Q: What does LAK give for a Pt dopant on a Fe site in tetragonal YFe₂SiP (I4mm) (1 of 10 replaced) (remark: doubtful: it includes the strain energy of another functional's geometry)?
A: The substitution energy is -1.74 eV.

Q: What does PET-OMat-S+D3(BJ) (machine-learned potential) give for a Zn dopant on an Al site in a sheet of aluminum chloride AlCl₃ (1 of 8 replaced)?
A: The substitution energy is 2.82 eV.

When LaLuO3 (Pnma) is measured, the optical gap is 5.6 eV (at an unstated temperature, on a single crystal).
Q: What does PBE0 give for LaLuO3 (P-6m2)?
A: The theoretical band gap is 3.94 eV.

Task: estimate the mBEEF result for a P dopant on a C site (next to 6 Ta) in trigonal Ta₂Nb₃C₂N₃ (P3m1) (1 of 8 replaced) (remark: doubtful: it includes the strain energy of another functional's geometry).
Answer: substitution energy 0.67 eV

Q: What does MACE-MPA-0 (machine-learned potential) give for a Nb dopant on a Ti site in cubic Ti₂CrCo intermetallic (Fm3̄m) (1 of 16 replaced)?
A: The substitution energy is 0.28 eV.

Q: What does EAM (force field) give for a (001) slab of monoclinic MgPd₂Ag₆ intermetallic (C2/m) (film 12.0 angstroms in thickness)?
A: The surface energy is 1.27 J/m2.

Q: What does DFT-HSE06 give for neutral Se on the Na site in tetragonal NaPoSe₂ (I4₁/amd) (pure-element reservoirs, 32-atom supercell) (remark: doubtful: it includes the strain energy of another functional's geometry)?
A: The defect formation energy is 3.98 eV.

Q: What does MACE-MPA-0 (machine-learned potential) give for the (001) surface of Pt8Ge (I4/mmm) (7.9 Å film)?
A: The surface energy is 1.81 J/m2.